FeSi-type RuSi (P213); DFT (PBE); unit-cell edge length a: 4.736 angstrom; crystallographic density Dx: 8.077 g/cm^3; mean distance to the closest neighbouring atom: 2.393 angstrom; shortest interatomic distance d_min: 2.393 angstrom [experiment: a = 4.701 Å (powder), density 8.3 g/cm³ (cubic, T^4)]
SiO₂, (100) film, ≈13-Å-thick layer; HSE06@PBE; electron affinity χ: 3.41 eV
monoclinic HfZrTi₂O₈ (Pm, monoclinic); PET-MAD-S 1.6+D3(BJ) (machine-learned potential); V/N: 11.5 A^3/atom
rhombohedral KO₃Br (R3m, rhombohedral), (11-20)-oriented surface, t_film = 5.9 Å; DFT (PBEsol); electron affinity χ: 2.13 eV
tetragonal MgZnO₂ (P4/mmm, tetragonal), (110)-oriented surface, t_film = 8.5 Å; DFT (PBEsol); electron affinity χ: 3.32 eV
Zr2CS MAX phase (P63/mmc), neutral S vacancy, 32-atom cell; DFT (PBEsol) (remark: doubtful); DOS near EF (about ±0.4 eV): 0.253 states/eV per atom
trigonal Mo₂S₂SeTe (P3m1, trigonal); PBE+D3(BJ); unit-cell edge length a: 3.258 angstrom; unit cell dimension c: 12.61 angstrom
monoclinic NaBiTi₂O₆ (C2/m, monoclinic); TPSS; calculated electronic band gap: 2.88 eV [experiment: NaBiTi2O6 (alloy, R3c): band gap 3.26 eV (diffuse reflectance)]
monoclinic BiSbTe₃ (P2/m, monoclinic), sheet, 2-layer slab; PBE0@PBE; ionisation energy: 5.14 eV
Bi3SbTe6 (Cm); r2SCAN+D3(BJ); unit-cell edge length a: 21.01 angstrom; lattice parameter b: 4.364 angstrom; unit cell dimension c: 7.567 angstrom; crystallographic density Dx: 7.301 g/cm^3; mean distance to the closest neighbouring atom: 3.062 angstrom; conventional unit-cell parameter β: 96.89 °
trigonal Mg₂Cd₄S₅Se (P3m1, trigonal); HSE06 hybrid DFT; calculated widest DOS gap near the Fermi level EF: 2.489 eV; calculated energy of the lowest unoccupied state relative to the highest occupied state: 2.489 eV
orthorhombic Ag₃Cu₃Sn₂ (Pmm2, orthorhombic), Pd atom occupying an Ag lattice site (site 2 of 2), -0.75% biaxial strain in the (100) plane (indexed on the ordered cell), 1 in 12; DFT (PBE); DOS near EF (about ±0.4 eV): 0.261 states/eV per atom
D023 ZrAl3 (I4/mmm); TPSS; DOS near EF (about ±0.4 eV): 0.271 states/eV per atom
trigonal BaCd₂CTe (P3m1, trigonal), I atom occupying a Te lattice site, 1-in-6 replacement; SevenNet-0+D3(BJ) (machine-learned potential); substitution energy: -0.53 eV
SnBiInTe4 (R3m), sheet, 1 layer; DFT-LDA; calculated electronic band gap: 0.26 eV
monoclinic SrCu₂N₂ (P2/m, monoclinic), (110)-oriented surface, t_film = 5.0 Å; r2SCAN meta-GGA; E_vac − EF: 2.54 eV
orthorhombic LaAlO₃ (Imma, orthorhombic), Ce atom occupying a La lattice site, x_Ce = 12.5%; DFT (PBEsol); net spin magnetization integrated over the cell: 1 Bohr magnetons; maximum local spin moment: 0.976 Bohr magnetons
rhombohedral MgSnN₂ (R3m, rhombohedral), (11-20)-oriented surface, t_film = 5.1 Å; r2SCAN+D3(BJ) (remark: doubtful: it includes the strain energy of another functional's geometry); surface energy γ: 1.77 J/m2
trigonal SnGe₂Se₂Te (P3m1, trigonal); optB88-vdW (remark: doubtful: it includes the strain energy of another functional's geometry); formation energy: -0.28 eV per atom
BiSb₃Te₄Se₂, sheet; HSEsol; calculated widest DOS gap near the Fermi level EF: 1.188 eV; calculated energy of the lowest unoccupied state relative to the highest occupied state: 1.188 eV
rhombohedral CrGaO₃ (R3c, rhombohedral); LDA+U; maximum local spin moment: 2.850 Bohr magnetons
zinc-blende GaP (F-43m); SevenNet-0 (machine-learned potential); K0: 71 GPa [experiment: bulk modulus 91 GPa (zincblende)]
Sr2HfSnO6 (I4/m); r2SCAN meta-GGA; V/N: 13.5 A^3/atom
W, (111)-oriented surface, t_film = 4.6 Å; DFT (PBEsol); surface energy γ: 3.87 J/m2 [experiment: W (Im-3m): mean surface energy 2.9 J/m² (crystal-vapour)]
monoclinic ZnSnAsP (Cc, monoclinic); MACE-MPA-0+D3(BJ) (machine-learned potential); G_Hill: 29.72 GPa; Hill-averaged Young's modulus: 78.74 GPa; highest Γ-point phonon frequency of the simulation cell: 332.3 1/cm; formation energy referenced to the I-42d phases of ZnSnAs₂ and ZnSnP₂: -0.663 meV per atom; polycrystalline Poisson's ratio ν (Hill average): 0.325; speed of sound (longitudinal, polycrystalline): 4.761 km s⁻¹
orthorhombic V₃GeN (Cmcm, orthorhombic); WC (remark: doubtful: it includes the strain energy of another functional's geometry); formation energy: -0.91 eV per atom
orthorhombic Zn₆Te₂S₃Se (Pmm2, orthorhombic); DFT-LDA; directional harmonic mean hole mass ⟨1/mh*⟩⁻¹: 0.241 m_e; formation energy referenced to the P-4m2 phases of Zn₆S₅Se and Zn₆Te₅Se: 42.83 meV per atom
akimotoite (MgSiO3) (R-3), (10-11) surface, 7.9 Å film; DFT (PBEsol); electron affinity χ: 2.40 eV
KIF4 (Fmmm), Te substituting for I, 1 in 4; AM05 (remark: doubtful: it includes the strain energy of another functional's geometry); substitution energy: -1.06 eV
TaWMo2Si8 (Pmmm), In substituting for Si (next to 4 Mo, 5 Si and 1 Ta), 6.25% In; DFT-LDA; DOS near EF (about ±0.4 eV): 0.262 states/eV per atom
monoclinic MgZn₂O₃ (P2₁, monoclinic), neutral Mg vacancy defect, 24 atoms per supercell, pure elements as reference; DFT (PBEsol) (remark: doubtful: it includes the strain energy of another functional's geometry); energy of formation: 8.38 eV
tetragonal Fe₂B (I4/mcm, tetragonal); DFT (PBE); calculated electronic band gap: 0.00 eV [experiment: band gap 0 eV (a metal, no gap)]